{"compound": "Cs4MoO4(O2)", "space_group": "C2, no. 5", "method": "r2SCAN meta-GGA", "crystal density [g/cc]": 4.09, "energy relative to competing phases [meV atom⁻¹]": 64, "cohesive energy (E_coh) [eV atom⁻¹]": 4.12}
{"compound": "Cs2CaSi4", "space_group": "Cmcm, no. 63", "method": "r2SCAN meta-GGA", "E_f [eV atom⁻¹]": -0.14}
{"compound": "Fe2S3 (diiron trisulfide)", "space_group": "Cmc21, no. 36", "method": "r2SCAN meta-GGA", "maximum altermagnetic spin splitting [eV]": 0.18, "mean altermagnetic band splitting [eV]": 0.034, "energy gain of the most stable altermagnetic configuration over the lowest non-altermagnetic one [meV per magnetic atom]": 9.4}
{"compound": "Cd3Sb2", "space_group": "P42/nmc, no. 137", "method": "HSE06 hybrid DFT", "theoretical band gap [eV]": 0.18}
{"compound": "LuO", "space_group": "Fm-3m", "method": "HSE06 hybrid DFT", "theoretical band gap [eV]": 0.00}
{"compound": "RaBiO2Br", "space_group": "Cmcm, no. 63", "method": "r2SCAN+rVV10", "net magnetization [μB/atom]": 0.00}
{"compound": "Cu5V2O10", "space_group": "C2/m, no. 12", "method": "r2SCAN meta-GGA", "E_f [eV atom⁻¹]": -1.45}
{"compound": "V8O7F2", "space_group": "R-3m, no. 166", "method": "r2SCAN+U+rVV10", "crystal density [g/cc]": 5.28, "energy relative to competing phases [meV atom⁻¹]": 26}
{"compound": "TiTa4N5", "space_group": "R-3m", "method": "r2SCAN meta-GGA", "E_f [eV atom⁻¹]": -1.42}
{"compound": "CsBaAsP6", "space_group": "P21/m", "method": "r2SCAN+rVV10", "mean atomic volume [Å^3/atom]": 31.0}
{"compound": "Na3PaSe4", "space_group": "I-43m, no. 217", "method": "r2SCAN+rVV10", "E_f [eV atom⁻¹]": -1.51}
{"compound": "KCaInAs2", "space_group": "I-4m2, no. 119", "method": "HSEsol", "net magnetization [μB/atom]": 0.00}
{"compound": "K3TaSe4", "space_group": "I-43m", "system": "no spin", "method": "r2SCAN meta-GGA", "mean atomic volume [Å^3/atom]": 32.5}
{"compound": "KZn4SbAs2", "space_group": "P4/mmm, no. 123", "method": "r2SCAN meta-GGA", "E_f [eV atom⁻¹]": -0.31}
{"compound": "Sc3IrC4", "space_group": "Immm, no. 71", "method": "DFT (PBE)", "mean atomic volume [Å^3/atom]": 11.7, "experimental value": "Sc3IrC4 (C2/m): volume 11.57 Å³/atom (diffraction)"}
{"compound": "PbEuCl4", "space_group": "P4/mmm, no. 123", "method": "r2SCAN meta-GGA", "net magnetization [μB/atom]": 1.17}